Calculated properties

compound  space group  system  functional  result  measured
MoRuSi  P-6m2  on the lattice of MoRuGe  r²SCAN  electronic DOS in a window of about ±0.2 eV centered on the Fermi energy 0.365 states/eV per atom; average v_F 5.329 10⁵ m/s; G_VRH 78.81 GPa; Young's modulus (Voigt–Reuss–Hill average) 211.1 GPa; C11 359.6 GPa; C12 249.9 GPa  -
hexagonal UAgSi  No. 194  -  PBEsol+SOC  electronic DOS in a window of about ±0.2 eV centered on the Fermi energy 1.585 states/eV per atom; max. atomic spin moment m_s 1.846 μ_B; maximum absolute site-resolved orbital moment m_orb 0.690 μ_B  -
monoclinic MoPtCo  No. 11  -  HSE06  electronic DOS in a window of about ±0.2 eV centered on the Fermi energy 0.472 states/eV per atom; spin polarization near the Fermi level -15.20 %; max. atomic spin moment m_s 1.907 μ_B  -
ZrRuZn5  P4/mmm  -  LDA  electronic DOS in a window of about ±0.2 eV centered on the Fermi energy 0.660 states/eV per atom  -
trigonal Nb₂Ti₃Cu₄  No. 164  -  HSE06  electronic DOS in a window of about ±0.2 eV centered on the Fermi energy 0.770 states/eV per atom  -
tetragonal V₃Co₂Pt  No. 123  using the V₃Rh₂Pt cell parameters  rSCAN  electronic DOS in a window of about ±0.2 eV centered on the Fermi energy 1.188 states/eV per atom  -
cubic tetracobalt nitride  No. 221  at p = 16 GPa  SCAN  electronic DOS in a window of about ±0.2 eV centered on the Fermi energy 0.937 states/eV per atom; spin polarization near the Fermi level -78.48 %; max. atomic spin moment m_s 2.038 μ_B  Co4N (Pm-3m): ordered moment 1.75 μB (film, for Co, 17 K, polarised neutron reflectivity at 0.5 T)
monoclinic LaZnGe₂  No. 11  -  SOGGA  electronic DOS in a window of about ±0.2 eV centered on the Fermi energy 0.351 states/eV per atom  -
tetragonal TaMnPt₆  No. 123  -  HSE06  electronic DOS in a window of about ±0.2 eV centered on the Fermi energy 0.347 states/eV per atom; spin polarization near the Fermi level -16.58 %; max. atomic spin moment m_s 4.452 μ_B  -
Y2RePt3Si4  P-4m2  +4.5% biaxial strain in the (001) plane, other dimensions held  HSE06  electronic DOS in a window of about ±0.2 eV centered on the Fermi energy 0.299 states/eV per atom; energy relative to the unstrained structure 76.40 meV/atom; half-trace of the in-plane stress tensor (compression negative) 14.48 GPa  -
BaIr2Sn5  Immm  -  PBEsol  electronic DOS in a window of about ±0.2 eV centered on the Fermi energy 0.408 states/eV per atom  -
monoclinic La₂Cu₂Au₃  No. 12  at p = 1 GPa  WC  electronic DOS in a window of about ±0.2 eV centered on the Fermi energy 0.599 states/eV per atom  -